DFT results

Task: estimate the HSE06 result for rhombohedral NaScIn2Cl6 (space group R3).
Answer: bulk modulus B 16 GPa

Q: What does r2SCAN give for cubic Y2IrRh (space group Fm-3m)?
A: The formation energy from the elements is -0.91 eV/atom.

Task: estimate the PBEsol result for RbLiWO4 (space group I-4) (-2.4% uniaxial strain along [001]).
Answer: lowest zone-center optical phonon frequency (negative if imaginary) 77.45 1/cm

Experiment gives GaNbO4 (C2) a volume of 12.59 Å³/atom (diffraction).
Q: What does PET-OMAD-S (machine-learned potential) give for wolframite-type gallium niobate?
A: The average volume per atom is 10.6 Å^3/atom.

Task: estimate the MACE-MPA-0 (machine-learned potential) result for orthorhombic YRhAuCd (space group Pmmm).
Answer: lowest zone-center optical phonon frequency (negative if imaginary) 55.70 1/cm

Q: What does DD-RSH-CAM+SOC give for Y2BiSbTe6 (space group Pm)?
A: The calculated band gap is 0.51 eV.

Task: estimate the WC result for YSbSe (space group I4/mmm).
Answer: density of electronic states g(E) within roughly 0.2 eV on either side of the Fermi level 0.074 states/eV per atom

Q: What does r2SCAN give for tetragonal MgSc3Cu2 (space group P4/mmm) (at the lattice parameters of MgSc3Ru2)?
A: The density of electronic states g(E) within roughly 0.2 eV on either side of the Fermi level is 0.628 states/eV per atom, the ħω_p (directional average) is 4.170 eV, the in-plane Drude plasma frequency is 4.404 eV, the Drude plasma frequency for light polarized along c is 3.657 eV, the mean ρ0 × λ over crystal directions is 13.31 10⁻¹⁶ Ω m² and the ρλ perpendicular to the c-axis is 12.47 10⁻¹⁶ Ω m².